Simulation summary

Ta2MoCo9 [P-3m1], (0001) surface, 12.4 Å film by r2SCAN => calculated band-gap energy 0.0 eV
AlNi4Nb [F-43m] by HSE06 => calculated band-gap energy 0.0 eV
ZnNi2PdSc4 (10-10) [R-3m], 6.5 Å slab by HSE06 => calculated band-gap energy 0.0 eV
Na6AsBi [P-6m2] by HISS => calculated band-gap energy 0.6 eV
SrCa2Zn3 [P4/mmm], (110) surface, 7.8 Å film by HSE06 => calculated band-gap energy 0.0 eV
CoFe3Mn2Sc2C2 [Fmmm] by HSE12 => calculated band-gap energy 0.0 eV
Cr3V5, (110) surface slab, ≈8 Å thick, Cr → Ti substitution at the outermost Cr sites by MS1 => calculated band-gap energy 0.0 eV
Ta4CN [C2/m], (010) surface, 6.2 Å film by HISS => calculated band-gap energy 0.0 eV
orthorhombic GeS [Pnma], nanosheet, 2-layer by rev-vdW-DF2 => calculated band-gap energy 1.4 eV; vs experiment: GeS (Pnma): band gap = 1.6 eV (nanostructure, 60 layers, absorption edge)
ZrSc2Mg2, (001) surface slab, film thickness ~11 Å, plane indexed on the ordered lattice, Hg replacing the outermost Mg atoms by PBEsol => calculated band-gap energy 0.0 eV
PbScBa6O2 [Fm-3m] by N12 => calculated band-gap energy 0.0 eV
Sc4RhInGa2 [R-3m], (11-20) surface, 4.7 Å film by r2SCAN+rVV10+SOC => calculated band-gap energy 0.0 eV
Cr2Se2ClI [Pmm2], nanosheet, 1L by evGW0@r2SCAN => calculated band-gap energy 2.3 eV
Y6N5F, (010) surface slab, around 10 Å thick, {110} surface in the parent cubic setting by HSE06 => calculated band-gap energy 0.0 eV
MoWSe2Te2 [C2/m] by GLLB-SC => calculated band-gap energy 1.0 eV
Pt6Fe [Immm] by MS-PBEl => calculated band-gap energy 0.0 eV
NiIr4W5 (101) [P4/mmm], 10.8 Å slab by r2SCAN => calculated band-gap energy 0.0 eV
CdO [I4/mcm], (110) surface, 10.8 Å film by PBEsol (remark: doubtful: the gap is so narrow that the bands may be crossed or inverted) => calculated band-gap energy 0.1 eV; vs experiment: bulk CdO (Fm-3m): optical gap = 2.3 eV
RuBa2LiO6 [Fm-3m] by r2SCAN => calculated band-gap energy 0.0 eV
TiHf2N (010) [Immm], 4.1 Å slab by HSE06 => calculated band-gap energy 0.0 eV
CoTa (110) [Cmcm], 12.7 Å slab by HISS => calculated band-gap energy 0.0 eV
NbTi4N4 (100) [I4/m], 6.7 Å slab by r2SCAN => calculated band-gap energy 0.0 eV
Au2Pd8Te (100) [C2/m], 6.9 Å slab by PBEsol+DMFT => calculated band-gap energy 0.0 eV
AlMnSi [I4mm] by TPSSh => calculated band-gap energy 1.5 eV
Cu3AsTe4 (110) [Pmn21], 10.9 Å slab by HSE06 => calculated band-gap energy 0.0 eV
ScCoC2 [P4/nmm] by PBEsol => calculated band-gap energy 0.0 eV
half-Heusler NiHfSi by GW (G₀W₀@PBEsol) => calculated band-gap energy 1.2 eV
Ir3Cr (111) [Pm-3m], 6.5 Å slab by HSE06 => calculated band-gap energy 0.0 eV
RuCo2Al [Fm-3m] by HSE06 => calculated band-gap energy 0.0 eV
GaZnMgY3 [Cm] by LDA => calculated band-gap energy 0.0 eV
Pb3Yb (111) [Pm-3m], 8.3 Å slab by r2SCAN => calculated band-gap energy 0.0 eV; vs experiment: bulk Pb3Yb (L1_2, Pm-3m): band gap = 0 eV (a metal, no gap)
BaZn2AlGe [I4mm], (100) surface, 13.3 Å film by HSE06 => calculated band-gap energy 0.0 eV